Calculations on GaSb with DFT-LDA yield an empirically predicted hardness HV of 4.955 GPa, an aggregate compressional wave velocity VP of 4.180 km/s, a polycrystalline transverse sound velocity of 2.412 km/s and a θD from elastic constants of 262.0 K. Experiment gives it a Knoop hardness of 4.41 GPa, a longitudinal speed of sound of 4.26 km/s (298 K), a transverse speed of sound of 2.52 km/s and a Debye temperature of 266 K.